Formula  Space group  System  Theory  Result  experimental value
Mn2SnAl  P4/mmm  -  HSE06  electronic density of states near the Fermi level (within about 0.2 eV) 0.430 states/eV per atom; electron spin polarization in an energy window around E_F -46.58 %; maximum local spin moment 3.576 μ_B  -
Fe3Sn  P6_3/mmc  -0.5% (10-10) biaxial strain  HSEsol  electronic density of states near the Fermi level (within about 0.2 eV) 0.309 states/eV per atom; electron spin polarization in an energy window around E_F -20.75 %; maximum local spin moment 3.011 μ_B  unstrained Fe3Sn (P63/mmc): ordered moment 2.2 μB (for Fe, saturation magnetisation)
ordered Hf1.5Zr2.5Zn  Amm2  -  rMS-RPBEl  electronic density of states near the Fermi level (within about 0.2 eV) 1.059 states/eV per atom  -
Hf3Ga2  P4/mbm  -  HSE06  electronic density of states near the Fermi level (within about 0.2 eV) 0.820 states/eV per atom  -
hexagonal ZrO  -  at 20 GPa  PBEsol  electronic density of states near the Fermi level (within about 0.2 eV) 0.038 states/eV per atom  -
Nb6Cr  C2/m  -  PBEsol  electronic density of states near the Fermi level (within about 0.2 eV) 1.258 states/eV per atom  -
Tl2InBi3  P4/mmm  -  PBEsol  electronic density of states near the Fermi level (within about 0.2 eV) 0.452 states/eV per atom  -
Ti3MoCo2  P-3m1  -  PBEsol  electronic density of states near the Fermi level (within about 0.2 eV) 0.558 states/eV per atom  -
Ga5N2PSb2  R3m  on the lattice of Ga5N2PAs2  SOGGA  electronic density of states near the Fermi level (within about 0.2 eV) 0.175 states/eV per atom  -
InGeP  P6_3mc  -  r2SCAN  electronic density of states near the Fermi level (within about 0.2 eV) 0.380 states/eV per atom  -
PtCd7  Fm-3m  -  r2SCAN  electronic density of states near the Fermi level (within about 0.2 eV) 0.278 states/eV per atom  -
MgInSnSb  P4mm  -  HSE06  electronic density of states near the Fermi level (within about 0.2 eV) 0.376 states/eV per atom; ⟨v_F⟩ 10.39 10⁵ m/s  -